Simulation summary

In experiments on VB2 (P6/mmm), the formation enthalpy is -203.7 kJ/mol (298 K, phase equilibria). When VB2 (R-3m) is calculated with rMS-RPBEl, the ΔEf is -0.63 eV per atom.

We ran PET-OMAD-S (machine-learned potential) on Ga2In2P3As (Cc) and found that its ΔEf is -0.26 eV per atom.

We ran LAK on LaSn2NbO6 (R-3) (remark: doubtful: it includes the strain energy of another functional's geometry) and found that its ΔEf is -2.44 eV per atom.

We ran rev-vdW-DF2 on Pb4SnS3Te2 (R3m) and found that its ΔEf is -0.52 eV per atom.

We ran DFT-HSE06 on Cd3HgZnS5 (R3m) and found that its ΔEf is -0.66 eV per atom.

We ran DFT-HSE06 on Pb3SnSeSTe2 (Pm) (Pm order with 20% unlike pairs) and found that its ΔEf is -0.45 eV per atom.

When Mg3ZnIn2P2N8 (P1) is calculated with AM05 (remark: doubtful: it includes the strain energy of another functional's geometry), the ΔEf is -0.75 eV per atom.

When C7F9N (Fdd2) is calculated with HSE06+D3(BJ) (remark: doubtful: it includes the strain energy of another functional's geometry), the ΔEf is -1.12 eV per atom.

When ScHfSn (P4/nmm) is calculated with PET-MAD-S 1.6 (machine-learned potential), the ΔEf is -0.55 eV per atom.

We ran DFT-r2SCAN on Pb2Cu2CoO2S2 (I4/mmm) (remark: doubtful: it includes the strain energy of another functional's geometry) and found that its ΔEf is -0.65 eV per atom.

When InMnVF6 (P-31c) is calculated with MS-B86bl (remark: doubtful: it includes the strain energy of another functional's geometry), the ΔEf is -2.39 eV per atom.

When Rh3Ni3Ru2Al8 (P4/mmm) is calculated with SCAN (remark: doubtful: it includes the strain energy of another functional's geometry), the ΔEf is -1.02 eV per atom.

We ran DFT (LDA) on Y3Au2Al7 (R-3m) (remark: doubtful: it includes the strain energy of another functional's geometry) and found that its ΔEf is -0.64 eV per atom.

When AuAgNi2In (R3m) is calculated with MACE-MPA-0 (machine-learned potential), the ΔEf is 0.22 eV per atom.

We ran MACE-MPA-0 (machine-learned potential) on CaSbO3 (C2/m) and found that its ΔEf is -2.17 eV per atom.

We ran DFT-PBEsol on ZrNi2Si5 (I4/mmm) and found that its ΔEf is -0.33 eV per atom.